Simulation summary

crystal; space group; system; method; volume [Å³/atom]; experiment
Ca4Ru3IrGa2Si2; Fmm2; -; PBEsol; 20.2; -
TaAl₂; P4/nmm; -; PBEsol; 17.3; -
SiGe₇; P4̄m2; -; PET-OMAD-S (machine-learned potential); 22.4; -
AlBAsSb; R3m; under an applied pressure of 8 GPa; PBEsol; 17.4; -
CsInBr₂; R3̄m; (0001) plane strained biaxially by +2.25%; mBEEF; 45.0; -
GaAlP2; R3m; +1.5% biaxial strain in the (0001) plane; r2SCAN; 20.8; -
BaSrAuP; F4̄3m; -; LDA; 26.6; -
PbBi2SnO6; R3; -; HSE06; 16.2; -
ScCuAl₂; P4/mmm; -; HSE06; 16.5; -
Mg₂Zn₃Al; R3̄m; -; N12; 16.7; -
TaNb₂N₃; Amm2; -; PBEsol; 10.7; -
YMn₂Si₂; I4/mmm; -; PBEsol; 15.1; -
Sb₂SeSTe; Cc; -; PBEsol; 28.9; -
ZrPbO4; I-4m2; -; MS1; 15.5; -
Ca₂Pd₃Si; R3̄m; -; optB88-vdW; 18.5; -
Mg2Si; Fm-3m; -; LDA; 20.4; volume = 21.22 Å³/atom (diffraction)